First-principles data

Calculations on Cd₂MgS₄Zn (Pm, no. 6) with PBEsol yield a volume of 22.7 Å³ per atom. Calculations on YCo2Ge2 (I4/mmm) with SevenNet-0 (machine-learned potential) yield a volume of 15.9 Å³ per atom. Calculations on Fe₂O₆Rb (Fd3̄m, no. 227) with PET-OMat-S (machine-learned potential) yield a volume of 13.5 Å³ per atom. Calculations on B2NP (P-3m1) (at 1 GPa) with GFN1-xTB (tight binding) yield a volume of 10.0 Å³ per atom. Calculations on Hf₂O₆PbSr (P4mm, no. 99) with PBE yield a volume of 14.3 Å³ per atom. With r2SCAN, we obtain for NaFeSn2O6 (C2/c) (no spin) a volume of 12.1 Å³ per atom. With PBE, we obtain for O₃PbZr (Amm2, no. 38) (-2.4% uniaxial strain parallel to [100]) a volume of 14.8 Å³ per atom. In the lab, unstrained O3PbZr (Amm2) shows a volume of 14.36 Å³/atom (diffraction). Calculations on AlGaIn₂N₄ (Cm, no. 8) ((100) in-plane biaxial strain of -0.5%) with PBEsol yield a volume of 13.0 Å³ per atom. With MACE-MPA-0 (machine-learned potential), we obtain for CdMgO₆Sn₂ (R3, no. 146) a volume of 12.5 Å³ per atom. With PBE, we obtain for hcp Co (P6₃/mmc, no. 194) a volume of 10.8 Å³ per atom. When it is measured, the volume is 11.07 Å³/atom (diffraction). Calculations on ScAgSe2 (R3m) with SevenNet-l3i5+D3(BJ) (machine-learned potential) yield a volume of 23.2 Å³ per atom. Calculations on YLiS2O8 (Amm2) (at 5 GPa) with LDA yield a volume of 10.6 Å³ per atom. With PBE, we obtain for Al₂InP₃ (P3m1, no. 156) a volume of 22.6 Å³ per atom. With PET-OMAD-S+D3(BJ) (machine-learned potential), we obtain for PbSnSb2 (R3m) a volume of 37.8 Å³ per atom. With PET-OMat-S (machine-learned potential), we obtain for PtCo3GeSi3 (R3) a volume of 12.2 Å³ per atom. Calculations on NTa (I4₁md, no. 109) ((110) in-plane biaxial strain of -0.5%) with PBE yield a volume of 10.8 Å³ per atom. In the lab, unstrained NTa (P6/mmm) shows a volume of 11.31 Å³/atom (diffraction). With MACE-MPA-0 (machine-learned potential), we obtain for CoMn (Pm3̄m, no. 221) a volume of 11.9 Å³ per atom. With PET-OMat-S (machine-learned potential), we obtain for Bi2FeAlO6 (Fm-3m) a volume of 11.0 Å³ per atom. Calculations on NiRhRu₂ (P2/m, no. 10) (under 5 GPa pressure) with PET-OMat-S (machine-learned potential) yield a volume of 13.0 Å³ per atom. With PBEsol, we obtain for CuO₂P (P4mm, no. 99) a volume of 10.4 Å³ per atom. Calculations on CuLiS (P6₃/mmc, no. 194) ((0001) in-plane biaxial strain of +2%) with PET-OMat-S+D3(BJ) (machine-learned potential) (remark: doubtful: it relaxed to a cell whose proportions differ from the given one's by over 8%) yield a volume of 13.8 Å³ per atom. With r2SCAN+rVV10, we obtain for Mo₂SSe₃ (P3̄m1, no. 164) (P3̄m1 configuration, 20% heteroatomic pairs) a volume of 20.0 Å³ per atom. Calculations on Al₂LaO₆Y (I4̄2m, no. 121) with SevenNet-l3i5 (machine-learned potential) yield a volume of 10.8 Å³ per atom. Calculations on Ag₄CoLi₂O₄ (P4₂/nmc, no. 137) with PBE+U yield a volume of 12.7 Å³ per atom.